Simulation summary

formula & symmetry & system & expt. & functional & remark & result \\
\hline
LiPbCoH6 & P3m1 & - & - & PBEsol & - & E_form -0.08 eV/atom \\
Sc2CoGa2 & Amm2 & - & - & r2SCAN & - & atomic volume 17.0 Å^3/atom \\
TiSn2Se6 & R-3 & - & - & PBEsol+DMFT & - & largest long-lived d-shell local moment in the paramagnetic state 0.050 μB; largest instantaneous d-shell moment m_inst 1.416 μB; quasiparticle mass enhancement 1.054 \\
CdPb4Se5 & I4/mmm & +2% biaxial strain in the (110) plane & - & PBEsol & doubtful: the gap is so narrow that the bands may be inverted & electron effective mass 0.21 mₑ \\
Co5Ni2 & C2/m & - & - & SevenNet-0 (machine-learned potential) & - & E_form 0.02 eV/atom \\
Ge3SeSTe & C2/c & - & - & r2SCAN & - & E_form -0.05 eV/atom \\
NiSbO2 & C2221 & no spin & - & PBEsol & - & calculated Eg 0.00 eV \\
CdGa4Sb4Se & Cm & - & - & HSE06 & - & calculated Eg 0.72 eV \\
Mg4La2AuAg & Amm2 & +1.2% biaxial strain in the (010) plane & - & r2SCAN & - & cell length a 8.247 Å; cell length b 13.68 Å; cell length c 10.70 Å; theoretical density 5.613 g/cm^3; average nearest-neighbor distance 2.886 Å; shortest center-to-vertex distance in the Ag coordination polyhedron 2.822 Å \\
Fe3Al & Fm-3m & +1.5% uniaxial strain along [110], other dimensions held & unstrained Fe3Al (Fe3Al-type ordered, Fm-3m): magnetic anisotropy constant -0.019 MJ/m³ (80 K, K1, annealed, ordered); unstrained Fe3Al (Fm-3m): ordered moment 1.46 μB (for Fe, Fe II site, average) & PBEsol & - & near-Fermi-level density of states (DOS, window half-width ≈ 0.2 eV) 0.889 states/eV per atom; average Fermi velocity 2.424 10⁵ m/s; spin polarization around the Fermi energy -42.52 %; largest single-site spin moment (m_max) 2.332 μB; MCA energy (positive for easy-axis anisotropy) 0.016 meV per atom; magnetocrystalline anisotropy energy density (positive for an easy axis) 0.227 MJ/m³ \\
Ga2PSb & Pmc21 & on the lattice of Al2PSb & - & HSE06 & - & average nearest-neighbor distance 2.450 Å; mean distance between the gallium site and the 4 closest atoms 2.520 Å \\
Cs2CuAuCl2Br4 & I4/mmm & -3% uniaxial strain along [100], other dimensions held & - & HSE06 & - & electron effective mass 0.43 mₑ \\
Co5Al6 & Immm & - & - & HSE12s & - & atomic volume 11.8 Å^3/atom \\
WNi8 & I4/mmm & - & - & PET-OMat-S (machine-learned potential) & - & bulk elastic modulus 214 GPa \\
BiTeS & C2/m & - & - & PET-OMAD-S (machine-learned potential) & - & lowest optical-branch frequency at the BZ center (negative for an imaginary mode) 35.58 cm-1 \\
Mn3Fe3PtCo & P4mm & +1.5% biaxial strain in the (001) plane & - & BEEF-vdW & doubtful & magnetic moment 0.89 μB/atom \\
Zr6PtSn & Pm-3 & - & - & PBEsol & - & bulk elastic modulus 127 GPa \\
CdAuF5 & P-1 & -2.25% biaxial strain in the (001) plane & - & HSE06 & - & cell length a 4.109 Å; cell length b 5.169 Å; cell length c 5.993 Å; theoretical density 5.615 g/cm^3; average nearest-neighbor distance 1.957 Å; shortest center-to-vertex distance in the Au coordination polyhedron 1.916 Å \\
MnIr2Sn4 & R-3m & - & - & r2SCAN & not the ground state; doubtful: it relaxed to a cell whose proportions differ from the given one's by over 8% & C13 79.40 GPa; C33 92.90 GPa; C44 15.20 GPa; largest single-site spin moment (m_max) 4.086 μB; polycrystalline Poisson's ratio ν (Hill average) 0.406; longitudinal wave speed cL in a polycrystal 3.427 km s⁻¹ \\
PbSi2Ge3 & F222 & - & - & PBEsol & - & near-Fermi-level density of states (DOS, window half-width ≈ 0.4 eV) 0.111 states/eV per atom; energy difference ΔE with respect to the C2221 ordered configuration 20.07 meV per atom \\
CaS2O7 & P-1 & - & - & PBEsol & - & atomic volume 16.8 Å^3/atom \\
Mg6SSeTe4 & P3m1 & +2.25% shear strain between [0001] and [11-20] & - & mBEEF & - & hole effective mass (harmonic mean over directions) 0.659 mₑ \\
CaGe2O5 & P-1 & +1% biaxial strain in the (010) plane & unstrained CaGe2O5 (P-1): volume 11.35 Å³/atom (diffraction) & PBEsol & - & atomic volume 11.5 Å^3/atom \\
C14H8Se2 & P21/c & +1% biaxial strain in the (100) plane & - & r²SCAN+D3(BJ) & - & calculated Eg 2.57 eV \\